| formula | space group | system | method | remark | result | measured |
|---|---|---|---|---|---|---|
| SiC: 4H-SiC with 1 C, 1 O and 1 P added, in charge state −1, structure 1e04e0 | - | - | Our DFT code (PBEsol) | - | total energy change from the initial state -6.45 eV | - |
| HgSb2F12 | R-3 | - | r2SCAN+rVV10 | - | E_form -2.33 eV atom⁻¹ | - |
| hexagonal Mg2NiSi | #194 | - | r²SCAN | - | magnetization M 0.00 μ_B/atom | - |
| monoclinic BLiO4Si | #7 | - | r²SCAN | - | mass per unit volume 2.77 g/cm³; formation energy with respect to competing phases -4 meV per atom; atomisation energy per atom 6.17 eV atom⁻¹ | - |
| cubic AlNbO6Ra2 | #225 | - | HSE06 | - | calculated direct gap Eg^dir 4.49 eV | - |
| cubic InNi4Tm | #216 | H interstitial (H_i) | r²SCAN | 4f moments left out | binding energy of a single interstitial H atom 0.18 eV; ΔV_rel(H_i) 4.6 Å³; difference in total cell magnetic moment (with minus without one interstitial H atom) 0.00 Bohr magnetons | - |
| orthorhombic La2O2PdSe2 | #71 | - | optB86b-vdW | - | magnetization M 0.00 μ_B/atom | - |
| SrSi2-type BaSi2 | - | - | PBE | - | cell volume per atom 25.6 Å^3/atom | BaSi2 (P-3m1): volume 25.20 Å³/atom (diffraction) |
| Zn2GaSe3Br | P1 | - | LDA | - | calculated direct gap Eg^dir 1.41 eV | - |
| tetragonal Al5PtTi | #123 | - | r²SCAN | - | mass per unit volume 5.49 g/cm³; formation energy with respect to competing phases 79 meV per atom; atomisation energy per atom 4.63 eV atom⁻¹; electronic density of states at the Fermi level N(EF) 0.40 per eV per atom | - |
| monoclinic BeGa2I4 | #14 | - | r2SCAN+rVV10 | - | E_form -0.43 eV atom⁻¹ | - |
| orthorhombic Al6Ru | #63 | - | r²SCAN | - | cell volume per atom 15.5 Å^3/atom | - |
| vacancy-ordered double perovskite Br6Cs2Te | - | - | r²SCAN | - | electron band mass 0.44 m_0 | - |
| MgTeO3 | R-3 | - | HSE06+D3 | - | calculated direct gap Eg^dir 4.98 eV; mass per unit volume 4.69 g/cm³; formation energy with respect to competing phases 39 meV per atom | - |
| CaCuSb | P63/mmc | (10-12) surface | PBE | - | WF 3.51 eV | - |
| tetragonal KNa5O3 | #129 | - | r²SCAN | - | magnetization M 0.00 μ_B/atom | - |
| monoclinic Cl4Na2Pd | #14 | - | r2SCAN+rVV10 | - | cell volume per atom 22.3 Å^3/atom | Cl4Na2Pd (P4/ncc): volume 24.56 Å³/atom (diffraction) |
| tetragonal Al4HLa2 | #115 | - | r²SCAN | - | cell volume per atom 20.9 Å^3/atom | - |
| triclinic Al2O7Rh2Zn | #2 | - | r²SCAN | - | rigidity modulus 85 GPa; Young's modulus 221 GPa | - |
| tetragonal ClInO | #129 | - | r²SCAN | - | E_form -1.53 eV atom⁻¹ | - |
| Mg(BF4)2 | P-3m1 | - | r²SCAN | - | cell volume per atom 11.6 Å^3/atom | - |
| monoclinic AuCl6In | #5 | (001) facet | r2SCAN+rVV10 | - | surface energy σ 0.09 J/m² | - |
| beta-BaF6Zr | - | - | r²SCAN | - | E_form -4.16 eV atom⁻¹ | - |
| cubic Cl6TeTl2 | #225 | - | r2SCAN+rVV10 | - | magnetization M 0.00 μ_B/atom | - |
| cubic CdPdSb | #216 | - | PBE | - | mass per unit volume 8.37 g/cm³; formation energy with respect to competing phases -23 meV per atom; atomisation energy per atom 2.73 eV atom⁻¹; electronic density of states at the Fermi level N(EF) 0.36 per eV per atom | - |
| HO–Si(O)(O)–Si–CCH dimers at −1% strain | - | - | VASP (PBE, initial state) | - | Si(2p) core-electron binding energy shift at the left atom 1.46 eV; Si 2p binding energy shift of the right atom 0.10 eV | - |
| BN: monolayer hexagonal BN with 2 O added, and 1 B and 2 N removed, structure 8e085f | - | - | Our DFT code (PBEsol) | - | total energy change from the initial state -2.78 eV | - |
| spinel Lu2MgSe4 | - | - | HSE06 | - | calculated bandgap 2.27 eV | - |
| MoC/HfO2 (2.2 nm)/SiO2 (1 nm) gate stack with 2 Y in the cap plane and 3 Ta plus 1 Ti in the contact plane | - | - | VASP (PBE) | - | Vth 0.0480 V; log₁₀(J_gate) -6.25 A/cm²; effective work function φ_eff 4.28 eV | - |
| CrMn | Pm-3m | (110) surface | r2SCAN+rVV10 | - | WF 4.73 eV | - |
| tetragonal H4RaRb2 | #122 | - | r2SCAN+rVV10 | - | cell volume per atom 21.9 Å^3/atom | - |
| Sn in Al22Ga26N48 at +2% strain | - | - | VASP (PBEsol, Makov-Payne) | - | depth of the thermodynamic transition level ε(+/−) -0.477 eV; U (correlation energy) 1.04 eV; photoionisation energy 0.618 eV | - |